Computed values

| Compound | Space group | System | Method | Result | experiment |
|---|---|---|---|---|---|
| ordered Mg₀.₇₅Zn₀.₂₅Pt | C2/m | point defect Ca_Mg (next to 8 Pt and 4 Zn), 1 out of 12 | r2SCAN | lattice constant a 5.885 Å; lattice constant b 5.876 Å; lattice constant c 7.697 Å; mean distance from the doped site to its 12 nearest neighbours 2.858 Å; change in volume per atom 1.913 % | - |
| Sn2PtSe6 | C2/m | Cl substituting for Se (next to 1 Pt and 2 Sn), 1 in 18 | r2SCAN+rVV10 | lattice constant a 13.60 Å; lattice constant b 3.802 Å; lattice constant c 8.783 Å; mean distance from the doped site to its 3 nearest neighbours 2.715 Å; change in volume per atom -0.622 % | - |
| Ga₆AlP₇ | Imm2 | point defect Se_P (site 4 of 4), 1 out of 14 | r2SCAN | lattice constant a 3.862 Å; lattice constant b 27.08 Å; lattice constant c 5.486 Å; mean distance from the doped site to its 4 nearest neighbours 2.538 Å; change in volume per atom 0.944 % | - |
| ZrReSe4 | - | In substituting for Re in a sheet, 1 in 6 | r2SCAN | lattice constant a 7.205 Å; lattice constant b 12.37 Å; height between the outermost atoms 3.688 Å; mean distance from the doped site to its 7 nearest neighbours 2.895 Å; change in area per atom 3.989 % | - |
| A15 Cr | - | - | r2SCAN | lattice constant a 4.509 Å | a = 4.588 Å (Cr3Si type) |
| Hf₄AuZn₃ | Pmm2 | - | r2SCAN | lattice constant a 3.300 Å; lattice constant b 4.156 Å; lattice constant c 10.79 Å | - |
| MnI4 | P-1 | - | rVV10 | lattice constant a 6.899 Å; lattice constant b 7.469 Å; lattice constant c 7.474 Å | - |
| orthorhombic perovskite SrSnO₃ | Pnma | point defect Y_Sr, 1 out of 8 | r2SCAN | lattice constant a 5.778 Å; lattice constant b 8.099 Å; lattice constant c 5.710 Å; mean distance from the doped site to its 8 nearest neighbours 2.502 Å; change in volume per atom 0.799 % | - |
| MgSnGe₂O₆ | R3 | - | r2SCAN | lattice constant a 5.031 Å; lattice constant c 19.52 Å | - |
| CaSeO₄ | Cmce | point defect F_O (site 1 of 3), 1 out of 16 | HSE06 | lattice constant a 7.257 Å; lattice constant b 14.68 Å; lattice constant c 6.529 Å; mean distance from the doped site to its nearest neighbour 2.215 Å; change in volume per atom 3.270 % | - |
| awaruite (Ni₃Fe) | - | - | PBEsol | lattice constant a 3.488 Å; density 9.074 g/cm³; mean distance to the nearest neighbour 2.467 Å; mean distance from Ni to its 12 nearest neighbours 2.467 Å | a = 3.545 Å (295 K) |
| Cu₇Zn₂ | P-62m | - | r2SCAN | lattice constant a 6.954 Å; lattice constant c 2.568 Å; density 8.887 g/cm³; mean distance to the nearest neighbour 2.459 Å; shortest distance between two atoms 2.433 Å | - |